Simulation summary

crystal	space group	case	measured	functional	remark	result
In6P5N	P31m	-	-	r2SCAN	-	mean atomic volume 24 A^3/atom
MnFeNi	I4mm	+2.25% uniaxial strain along [001], other dimensions held	-	PBE	not the ground state	average nearest-neighbor distance ⟨dNN⟩ 2.445 angstrom; smallest first-neighbour distance of nickel 2.445 angstrom; first-shell Ni bond distance (max.) 2.568 angstrom
ScAu2	I4/mmm	-	-	SevenNet-0 (machine-learned potential)	-	mean atomic volume 19 A^3/atom
TiNbRu4PtAl3	Amm2	-	-	PBE	doubtful: it includes the strain energy of another functional's geometry	heat of formation -0.7 eV/atom
Sn2SSe	Amm2	-	-	r2SCAN+rVV10	-	mean atomic volume 25 A^3/atom
clausthalite (lead selenide)	-	-	volume 28.45 Å³/atom (120 K, diffraction)	PBE	-	mean atomic volume 30 A^3/atom
sodium lanthanum sulfide	I4_1/amd	Fdd2 before geometry optimization	-	SevenNet-0+D3(BJ) (machine-learned potential)	-	mean atomic volume 24 A^3/atom
TaNbB2	R-3m	-	-	PBEsol	-	electronic density of states near the Fermi level (within about 0.2 eV) 0.197 states/eV per atom; mean Fermi velocity ⟨vF⟩ 6.159 10⁵ m/s
Ga2SeTe2	-	freestanding sheet, with the lattice vectors of Sc2SeTe2	-	PBE	without LO-TO splitting	maximum zone-center phonon frequency (no LO-TO splitting) 150 1/cm
Mg3CdO4	Pm-3m	with the lattice vectors of Mg3ZnO4	-	HSEsol	-	calculated lowest direct band-gap energy E_dir 5.475 eV
FeCoPdNi	Pmmm	biaxial ε∥ = -3%, (100) plane	-	EAM (force field)	-	mean atomic volume 12 A^3/atom
MnCr2CoB2	Cm	-	-	PBEsol	-	mean distance between the chromium site and the 15 closest atoms 2.463 angstrom
PbZnI4	P3m1	-1.2% biaxial strain in the (0001) plane	-	PBE+D3(BJ)	-	mean atomic volume 35 A^3/atom
AlCu	R-3m	+0.5% uniaxial strain along [0001]	-	TPSS	-	electronic density of states near the Fermi level (within about 0.2 eV) 0.328 states/eV per atom; mean Fermi velocity ⟨vF⟩ 9.406 10⁵ m/s
La2VMnS6	Fm-3m	-	-	PBEsol	not the ground state	heat of formation -1.3 eV/atom
lithium niobate	Pna2_1	-	LiNbO3 (trigonal, R3c): band gap 4.0 eV	HSE06@PBE	-	calculated energy gap 5.2 eV
W2MoN3	P-6m2	-	-	PBE	-	mean atomic volume 10 A^3/atom
Hf2ZrTiO8	P-42m	biaxial ε∥ = -1%, (001) plane	-	LDA	doubtful	harmonic average of the effective mass of holes over crystal directions 2.342 mₑ; strain energy 3.592 meV atom⁻¹
BaPbSn2O6	P4/mmm	-	-	r2SCAN	-	calculated energy gap 1.4 eV
4H-germanium carbide	-	initially P63mc	-	AM05	doubtful: it includes the strain energy of another functional's geometry	heat of formation 0.4 eV/atom
TiRuO3	R3c	-	-	PBE	-	heat of formation -2.0 eV/atom
Sc4YInN6	Pm	-	-	MACE-MPA-0 (machine-learned potential)	-	mean atomic volume 12 A^3/atom
zinc oxide	-	-0.75% strain applied along the [11-20] axis	unstrained ZnO (wurtzite, P63mc): band gap 3.2 eV	HSE06@PBE	-	calculated energy gap 2.6 eV
AlC2N	P222_1	-	-	SevenNet-0 (machine-learned potential)	-	bulk elastic modulus 277 GPa